DFT results

1. GaBr2I (P-1, #2), pressurized to 2 GPa: rVV10 volume per atom 30.9 A^3/atom
2. SrZrSi2O7 (C2): rigid-ion Morse (force field) volume per atom 13.1 A^3/atom [expt.: SrZrSi2O7 (P21/c): volume = 13.28 Å³/atom (295 K, diffraction)]
3. Mg3Pt3Ge (R-3m): PBEsol volume per atom 17.0 A^3/atom
4. CaCuTeF (P4/nmm, #129), (001) biaxial strain, ε = +1.5%: r²SCAN volume per atom 19.1 A^3/atom
5. Cr2Co (Fd-3m, #227), (111) biaxial strain, ε = -1%: r2SCAN+rVV10 volume per atom 11.0 A^3/atom
6. MoPdZn2 (P4/mmm, #123): HSE06 volume per atom 14.4 A^3/atom
7. BaIn2Sb (P4mm, #99): HSE06 volume per atom 34.0 A^3/atom
8. In3AlPAs3 (Pmm2), at 1 GPa: r2SCAN+SOC volume per atom 25.8 A^3/atom
9. FeSi (Pm-3m): LDA volume per atom 9.9 A^3/atom
10. RbLaSnBr6 (P312), +1% biaxial strain in the (11-20) plane: PET-OMat-S (machine-learned potential) volume per atom 44.4 A^3/atom
11. CuCd2AlS4 (I-4, #82): HSE06 volume per atom 21.8 A^3/atom
12. HfZrCo2As2 (P-4m2, #115): PET-OMat-S (machine-learned potential) volume per atom 16.4 A^3/atom
13. CsRbSn2Br6 (R32, #155): MS0 volume per atom 38.7 A^3/atom
14. Rb2PdH6 (Fm-3m), +1.6% uniaxial strain along [110]: PET-OMat-S+D3(BJ) (machine-learned potential) volume per atom 16.6 A^3/atom
15. Cd5SnS4Se2 (P-3m1): HISS volume per atom 21.6 A^3/atom
16. cinnabar (mercuric sulfide) (P3_221, #154): r2SCAN+D3(BJ) volume per atom 24.1 A^3/atom [expt.: volume = 23.55 Å³/atom (diffraction)]